## anti-CdI2-type Ti<sub>2</sub>O, vanadium atom occupying a titanium lattice site, with 25% vanadium
DFT-PBE results
unit-cell parameter a: 2.946 angstrom
length of lattice vector c: 4.752 angstrom
mean dopant–neighbour distance over the 3 closest atoms: 2.081 angstrom
per-atom volume change ΔV/V<sub>0</sub>: -3.408 %

## ordered W<sub>0.75</sub>Mo<sub>0.25</sub>O<sub>2</sub> (No. 44)
DFT (r2SCAN) results
hole eff. mass (directional harmonic avg.): 0.494 m_0

## wurtzite GaN
DFT-PBEsol results
unit-cell parameter a: 3.181 angstrom
length of lattice vector c: 5.184 angstrom
theoretical density: 6.121 g/cm^3
average distance from each atom to its closest neighbor: 1.945 angstrom
average nearest-neighbor distance around N (CN = 4): 1.947 angstrom
measured: a = 3.189, c = 5.185 Å (wurtzite, 298 K), density = 6.07 g/cm³ (hexagonal)

## O2 Pt1 Rb3 (No. 136)
DFT-PBE results
min. optical phonon freq. at Γ (imag. as negative): 12.98 cm⁻¹

## B2 Nb1 Ti1 (No. 38)
DFT-PBEsol results
remark: doubtful: it relaxed to a cell whose proportions differ from the given one's by over 8%
average DOS within approximately ±0.4 eV of the Fermi level: 0.417 states/eV per atom

## ordered Ga<sub>0.75</sub>Al<sub>0.25</sub>As (No. 156), neutral aluminum antisite on the gallium site (Al<sub>Ga</sub>) (site 1 of 3), 32 atoms per supercell, pure elements as reference
DFT (LDA) results
remark: doubtful
E<sub>f</sub>: -0.35 eV

## 3R-WS<sub>2</sub>, 2D sheet, 1L nanosheet
optB88-vdW results
m<sub>e</sub>*: 0.34 m_0

## ordered Ge<sub>0.5</sub>Si<sub>2.5</sub>N<sub>4</sub> (No. 166), antimony atom occupying a germanium lattice site (Sb<sub>Ge</sub>), 1/4 substitution
DFT-PBE results
calculated maximum gap around the Fermi energy: 2.164 eV
calculated HOMO-LUMO gap: 0.000 eV

## HfSn2, (0001) film, about 13 Å thick
DFT-PBE results
work function: 4.00 eV

## monoclinic ZrO2 (P21/c), Si substituting for Zr, 1 in 8
DFT-PBE results
calculated maximum gap around the Fermi energy: 3.867 eV
calculated HOMO-LUMO gap: 3.867 eV
measured: undoped ZrO2 (P21/c): band gap = 5.5 eV

## Sb2 Te3 (No. 166), 2D sheet, 1L nanosheet
DFT-PBE results
calculated minimum direct energy gap: 0.982 eV

## B2 Ga1 N3(100) surface (No. 44), t<sub>film</sub> = 8.2 Å
DFT-PBEsol results
surface energy: 1.75 J m-2

## PtCuAl4 (I422), neutral Al-on-Cu antisite, 24-atom cell
DFT (r2SCAN) results
average DOS within approximately ±0.4 eV of the Fermi level: 0.342 states/eV per atom

## Cu, (0001) thin film, about 10 Å thick, with cobalt in place of the outermost copper
DFT-PBEsol results
average distance from each atom to its closest neighbor: 2.507 angstrom
separation of the outermost nuclei along the surface normal: 8.232 angstrom
substituent–host nearest-neighbor distance in the film: 2.502 angstrom

## Pt1 S2 Se2 Sn1 (No. 12)
PET-OMat-S+D3(BJ) (machine-learned potential) results
modulus of rigidity (Hill average): 22.38 GPa
Hill-averaged Young's modulus: 56.38 GPa
Poisson's ratio from the Hill-averaged bulk and shear moduli: 0.260

## Ni2MnIn (Fm-3m), (110) surface, 8.6 Å film
DFT-PBE results
average DOS within approximately ±0.2 eV of the Fermi level: 0.662 states/eV per atom
spin polarization near E<sub>F</sub>: -23.45 %
largest on-site spin moment: 3.721 μB

## Sc4AlN5 (C2/m), (100) surface, 18.2 Å film
DFT-PBE results
average distance from each atom to its closest neighbor: 2.116 angstrom
geometric slab thickness excluding atomic radii: 16.82 angstrom
shortest interatomic distance d<sub>min</sub>: 1.883 angstrom

## P1 Si1, carbon atom occupying a phosphorus lattice site (C<sub>P</sub>) (site 2 of 3) in a sheet, 1/18 substitution
MACE-MPA-0 (machine-learned potential) results
substitution energy: 1.32 eV

## Bi1 Fe2 La1 O6 (No. 146), lead atom occupying an iron lattice site (Pb<sub>Fe</sub>) (site 2 of 2), 1/6 substitution
DFT-PBE results
remark: doubtful
calculated maximum gap around the Fermi energy: 0.353 eV
measured: undoped Bi1 Fe2 La1 O6 (orthorhombic perovskite, Pnma): band gap = 2.17 eV (ceramic, UV-Vis-NIR diffuse reflectance)

## Mo1 N1 (No. 194)
DFT (r2SCAN) results
average DOS within approximately ±0.2 eV of the Fermi level: 0.358 states/eV per atom

## B4 C4 Lu1 Y1 (No. 83), neutral interstitial carbon (C<sub>i</sub>), 40 atoms per supercell, pure elements as reference
r2SCAN+rVV10 results
remark: doubtful: it includes the strain energy of another functional's geometry
E<sub>f</sub>: 3.10 eV

## Ti (No. 229)
MACE-MPA-0 (machine-learned potential) results
atomic volume: 17.0 Å^3/atom
measured: volume = 17.68 Å³/atom (298 K, diffraction)

## TiVO4 (Pc)
DFT-PBEsol results
average nearest-neighbor distance around V (CN = 6): 1.917 angstrom

## Cl2 Hg3 O2(001) surface (No. 14), t<sub>film</sub> = 9.6 Å
PBE+D3 results
remark: doubtful: the cells may differ in a second way, such as a distortion that only some of them made, so their differences needn't come from the stated change
E<sub>vac</sub> − E<sub>CBM</sub>: 5.23 eV